First-principles data

Within DFT (r2SCAN), NbMoO4 [I4_1md, tetragonal] is found to have an E_f of -2.4 eV atom⁻¹.
Within hybrid DFT (HSE06), Sr2LaF7 [P3m1, trigonal] is found to have an average volume per atom of 15 Å³ per atom.
orthorhombic LuF3 was studied in DFT (r2SCAN), where its average volume per atom equals 12 Å³ per atom.
Within r²SCAN+U, CrVO(PO4) [C2/c, monoclinic] is found to have a highest magnetic moment on any atom of 2.36 μ_B, a volume magnetization μ0M of 0.00 T and a FM stabilisation energy against the most favourable competing order of -175.4 meV per magnetic atom.
Within DFT (r2SCAN), UOsSi [Pnma] is found to have a D_calc of 14.05 g/cm³, a formation energy with respect to competing phases of 52 meV atom⁻¹, an E_coh of 6.61 eV atom⁻¹ and a total density of states (TDOS) at EF of 0.76 per eV per atom.
Measurements on TiCl3 (hexagonal) find a density of 2.64 g/cm³ (298 K). TiCl3 [P-1, triclinic] was studied in r²SCAN+U, where its D_calc equals 2.44 g/cm³ and its formation energy with respect to competing phases equals 115 meV atom⁻¹.
Sc(OH)2Br [Pna2_1, orthorhombic] was studied in r²SCAN+rVV10, where its net spin moment equals 0.0 μB/atom.
Experiment gives EuF2 (Fm-3m) a formation enthalpy of -1188 kJ/mol (298 K, Knudsen effusion with gas dissociation energy). Within r²SCAN+rVV10, EuF2 [Fm-3m] is found to have an E_f of -4.1 eV atom⁻¹.
Within DFT (PBE), ErPt3Si [P4mm, tetragonal] is found to have a D_calc of 14.54 g/cm³, a formation energy with respect to competing phases of -15 meV atom⁻¹ and a total density of states (TDOS) at EF of 0.47 per eV per atom.
Within DFT (r2SCAN), LiMnO(SO4) [Cc, monoclinic] is found to have a highest magnetic moment on any atom of 3.15 μ_B, a volume magnetization μ0M of 0.00 T and a FM stabilisation energy against the most favourable competing order of -16 meV per magnetic atom.
SrOsF8 [P-42m, tetragonal] was studied in hybrid DFT (HSE06), where its calculated band gap Eg equals 2.3 eV.
Within r²SCAN+U+rVV10, MnTeO3 [Pnma, orthorhombic] is found to have a net spin moment of 0.0 μB/atom.
Fe2AlO4 spinel was studied in DFT (PBE), where its E_f equals -1.7 eV atom⁻¹.
LuWN3 [R3c, rhombohedral] (gap: HSE06, wavelength: 589, thickness: 500) was studied in r²SCAN+rVV10 with independent particles and HSE06's gap, at 589 nm, where its refractive index n at 589 nm (below the direct band gap) equals 3.59 and its refractive-index anisotropy Δn at 589 nm (when below the direct energy gap) equals 0.570.
Within a fit to the RPA's screening (on r²SCAN's bands), ZnSO4 [I-4, tetragonal] is found to have an inverse screening length μ of 1.36 Å⁻¹.
Within r²SCAN linear response, Monte Carlo, cubic perovskite LaCuO3 is found to have a Néel temperature from linear-response theory of 648 K.
YPtSi [Pnma] was studied in r²SCAN, from the Fermi surface, where its average unscreened plasma frequency equals 4.03 eV.
LiFeSiO4 [I-4, tetragonal] (transition: Néel) was studied in r²SCAN+rVV10 fit to orders, mean field, where its mean-field Néel temperature T_N from energy mapping equals 8 K.
Within DFT (r2SCAN), PdPtAu [P4/nmm, tetragonal] is found to have an average volume per atom of 16 Å³ per atom.
Mn2FeCl6 [Pnnm, orthorhombic] was studied in r²SCAN+U, where its D_calc equals 3.14 g/cm³ and its formation energy with respect to competing phases equals 19 meV atom⁻¹.
Within hybrid DFT (HSE06), LuPtI [R-3m, rhombohedral] is found to have a calculated Eg (direct) of 0.95 eV.
Experiment gives Ag2GeS3 (Cmc21) a band gap of 2.04 eV (powder, UV-vis diffuse reflectance) and a smallest direct gap of 2.13 eV (powder, UV-vis diffuse reflectance). Ag2GeS3 [Cmc2_1, orthorhombic] was studied in QSGW with the vertex, where its vertex-corrected QSGW band gap equals 1.99 eV and its minimum vertical gap Eg,dir at the vertex-corrected QSGW level equals 2.11 eV.
Within r²SCAN+rVV10, CrAsS [P2_13, cubic] is found to have an average volume per atom of 17 Å³ per atom.
Within r²SCANh, Sr2ZnH6 [Fm-3m, cubic] is found to have a calculated Eg (direct) of 2.44 eV and a D_calc of 3.87 g/cm³.
Within DFT (PBE), Fe2ScO6 [P-31m, trigonal] is found to have an average volume per atom of 10 Å³ per atom.
Ra2AcBiO6 [R-3] was studied in r²SCANh, where its calculated Eg (direct) equals 3.83 eV, its D_calc equals 9.02 g/cm³ and its formation energy with respect to competing phases equals -76 meV atom⁻¹.
Within DFT (r2SCAN), LuW [Pm-3m, cubic] is found to have a D_calc of 14.11 g/cm³, a formation energy with respect to competing phases of 809 meV atom⁻¹, an E_coh of 5.34 eV atom⁻¹ and a total density of states (TDOS) at EF of 0.99 per eV per atom.
Ni3SnP6 [C2/c, monoclinic] was studied in DFT (r2SCAN), where its D_calc equals 4.84 g/cm³, its formation energy with respect to competing phases equals 125 meV atom⁻¹ and its E_coh equals 4.02 eV atom⁻¹.
HgBO2 [P-1] was studied in r²SCAN+rVV10, where its average volume per atom equals 14 Å³ per atom.
Within DFT (r2SCAN), VNiPt [Cmcm, orthorhombic] is found to have an average volume per atom of 13 Å³ per atom.
Within hybrid DFT (HSE06), LuAsO3 [P2_1/m, monoclinic] is found to have a net spin moment of 0.0 μB/atom.
YBiCr2O8 [F222] was studied in r²SCAN+U fit to orders, mean field, where its mean-field Curie temperature from energy mapping equals 81 K.